{"formula": "monoclinic AlGaO3", "case": "(100) face, 17.3 Å slab", "xc": "RPBE", "ionisation energy [eV]": 6.62}
{"formula": "hexagonal GaInSe2", "sg": "No. 186", "case": "two-dimensional crystal, 4L", "xc": "HSE06@PBE", "calculated direct band gap [eV]": 1.286}
{"formula": "cubic Hf3CeO8", "sg": "No. 221", "xc": "PBEsol", "relative permittivity εr (electronic contribution, averaged over directions)": 5.976, "directionally averaged long-wavelength refractive index": 2.445, "birefringence n∥ − n⊥ relative to the optic axis": 0.000}
{"formula": "Pt", "sg": "Fm-3m", "xc": "MEAM (force field)", "B0 [GPa]": 289, "lab value": "bulk modulus = 278.3 GPa (300 K)"}
{"formula": "CuInSe2", "sg": "P3m1", "case": "neutral Se vacancy (next to 1 Cu and 3 In), 36-atom cell", "xc": "PBE", "calculated E_LUMO − E_HOMO [eV]": 0.000}
{"formula": "orthorhombic TaNb", "sg": "No. 65", "case": "(100) face, 4.9 Å slab", "xc": "PBEsol", "density of states within about 0.2 eV of the Fermi energy [states/eV per atom]": 0.861}
{"formula": "monoclinic Zn2MgCdS3Se", "sg": "No. 8", "xc": "r²SCAN", "calculated band-gap energy [eV]": 2.30}
{"formula": "triclinic SnGe4Si7", "sg": "No. 1", "case": "neutral silicon self-interstitial (Si(i)), 24-atom supercell", "xc": "PBE", "calculated E_LUMO − E_HOMO [eV]": 0.000}
{"formula": "Janus PtSSe", "sg": "No. 156", "case": "substitutional phosphorus impurity at the sulfur site (P(S)), 1 out of 9", "xc": "PET-OMAD-S (machine-learned potential)", "remark": "doubtful: it includes the strain energy of another functional's geometry", "ΔE_sub [eV]": 0.16}
{"formula": "AlIn5P2As3Sb", "sg": "Cm", "xc": "r²SCAN", "remark": "doubtful: the gap is so narrow that the bands may be inverted", "me* [mₑ]": 0.04}
{"formula": "Ru2Cu3Al5", "sg": "P4/mmm", "case": "Sn substituting for Al (next to 6 Al and 8 Ru), 1 in 20", "xc": "r²SCAN", "ΔE_sub [eV]": 1.47}
{"formula": "InBr", "sg": "Cmcm", "case": "Te substituting for Br, 1 in 12", "xc": "vdW-DF", "calculated largest spacing between adjacent energy levels near the Fermi level [eV]": 1.036, "calculated E_LUMO − E_HOMO [eV]": 0.000, "lab value": "InBr (Cmcm): band gap = 2.13 eV (an indirect exciton gap, at 2 K, by wavelength-modulated absorption, on a single crystal)"}